DFT results

| crystal | symmetry | system | theory | remark | result | experiment |
|---|---|---|---|---|---|---|
| LiTiO2 | Pmc21 | - | r²SCAN | - | site magnetic moment (max.) 0.65 μB; net magnetization 0.16 T; abs(P(EF)) 52 %; min(E_non-FM) − EFM -22 meV per magnetic atom | - |
| lithium aluminum diselenide (LiAlSe2) | I-42d, #122 | temperature: 300 | Boltzmann equation in r2SCAN+rVV10 | - | average κL at 300 K (BTE, r2SCAN) 11.80 W/(m·K); lattice thermal conductivity along the least conductive direction at 300 K (dispersion-corrected r2SCAN) 10.5 W/(m·K); r2SCAN Boltzmann-transport lattice thermal conductivity anisotropy (highest/lowest direction) at 300 K 1.36; average phonon broadening relative to mode frequency at 300 K from the BTE with the r2SCAN functional 0.90 %; relative coherence contribution to the lattice thermal conductivity at 300 K (BTE, r2SCAN) 1.00 % | - |
| ZrSn3O8 | Pmmm, #47 | - | r²SCAN | - | ε∞ (r2SCAN) 4.22 | - |
| L21 Fe2TaGa | - | (3 3 1)-oriented surface | r²SCAN | - | E_surf 2.40 J/m^2 | - |
| α-zirconium chloronitride | - | - | r²SCAN | - | ρ_calc 3.79 g/cc; energy relative to competing phases 40 meV atom⁻¹; cohesive energy 5.99 eV per atom | - |
| TlAuS | Cmce, #64 | (0 0 1)-oriented surface | r²SCAN | - | E_vac − E_VBM 3.91 eV | - |
| strontium nickelate (SrNiO3) | C2/m, #12 | temperature: 600, bands: hse06, carriers: electrons, doping: 19 | r2SCAN's bands fitted to HSE06's (with spin-orbit coupling) | - | Eg used (HSE06+SOC) 2.03 eV | - |
| iron diantimonide (FeSb2) | Pnnm, #58 | (0 1 0)-oriented surface | r²SCAN | - | E_surf 0.81 J/m^2 | - |
| orthorhombic barium silicide | - | - | r²SCAN | - | volume per atom 29.5 Å³/atom | volume = 29.03 Å³/atom (diffraction) |
| Pt2ThS4 | I41/a | - | r2SCAN+D4 | - | shear modulus G 23 GPa; modulus of elasticity 64 GPa | - |
| NaCu3O2 | R-3m | - | r2SCAN+U | - | shear modulus G 6 GPa; modulus of elasticity 17 GPa | - |
| Ca3GaN | Pm-3m, #221 | - | r²SCAN | - | ρ_calc 2.96 g/cc; energy relative to competing phases 49 meV atom⁻¹; cohesive energy 3.48 eV per atom; density of states at the Fermi level 0.61 per eV per atom | - |
| dicalcium lead tetraoxide (Ca2PbO4) | Pbam, #55 | - | r2SCAN+rVV10 | - | ρ_calc 6.10 g/cc; energy relative to competing phases -46 meV atom⁻¹; cohesive energy 5.11 eV per atom | - |
| Y2VO5 | Pnma | (110) surface | r²SCAN | - | E_surf 1.02 J/m^2 | - |
| Ti2Sn6Ge2O5 | P21 | - | r²SCAN | - | formation energy per atom -1.40 eV per atom | - |
| Fe2Rh | I4/mmm, #139 | - | r²SCAN | - | magnetic moment per atom 2.34 μB per atom | - |
| TiBeB | Imma, #74 | - | r²SCAN | - | resistivity ρ at 300 K 19.9 uOhm cm | - |
| CaSnN2 | Pca21, #29 | - | r2SCAN+rVV10 | - | bulk elastic modulus 81 GPa | - |
| Cu3NiO4 | C2/m | - | r2SCAN+U | - | volume per atom 10.6 Å³/atom | - |
| wurtzite ZnO | P63mc | - | r²SCAN | - | lattice thermal conductivity κa at 300 K from r2SCAN BTE calculations 46.37 W/(m·K); b-axis κl at T = 300 K obtained by solving the BTE with the r²SCAN functional 46.37 W/(m·K); lattice thermal conductivity along the c axis at 300 K (BTE, r2SCAN) 52.98 W/(m·K); cutoff MFP giving half of the total lattice thermal conductivity at 300 K by the BTE with the r2SCAN meta-GGA 120.8 nm; average LTC at 300 K excluding isotope scattering, from r2SCAN Boltzmann transport calculations 53.81 W/(m·K); τ_4ph⁻¹/τ_tot⁻¹ for heat-carrying modes (r2SCAN-BTE, T = 300 K) 14.5 % | thermal conductivity = 60 W/(m K) (wurtzite, in the basal plane), thermal conductivity = 54 W/(m K) (single crystal, along c, 300 K) |
| Hf2GaSb | P21, #4 | (1 0 0)-oriented surface | r2SCAN+rVV10 | - | electron work function 4.46 eV | - |
| double perovskite LiSm2IrO6 | - | - | r²SCAN | 4f moments left out | site magnetic moment (max.) 0.80 μB; net magnetization 0.00 T; min(E_non-FM) − EFM -6 meV per magnetic atom | - |
| RuBe2Si | P4/mmm, #123 | - | GGA-PBEsol | - | volume per atom 10.6 Å³/atom | - |
| LaMgZnNbN4 | P1 | - | r²SCAN | - | shear modulus G 59 GPa; modulus of elasticity 150 GPa | - |
| Cs2TlNd3Te6 | C2/m, #12 | - | r2SCAN+rVV10 | - | shear modulus G 17 GPa; modulus of elasticity 44 GPa | - |
| ZnIr2Se4 | Fd-3m | - | r²SCAN | - | magnetic moment per atom 0.00 μB per atom | - |
| MoNiB | Pnma, #62 | - | r²SCAN | - | formation energy per atom -0.40 eV per atom | - |
| monoclinic molybdenum(IV) oxide | P21/c, #14 | - | GGA-PBEsol | - | volume per atom 10.8 Å³/atom | volume = 10.96 Å³/atom (diffraction) |
| chalcopyrite Ga0.5Al0.5As | - | - | HSEsol | without LO-TO splitting | highest-frequency Γ mode without LO–TO splitting 373 cm-1 | - |
| MgBeBN | P-3m1 | - | linear response in r2SCAN | - | e-ph coupling parameter λ from the r²SCAN meta-GGA 0.60 | - |
| Li2AgTaTe4 | P-42m | - | r²SCAN | - | calculated energy band gap 1.59 eV | - |
| MnGe2O6 | P42/mnm, #136 | - | r²SCAN | - | volume per atom 9.3 Å³/atom | - |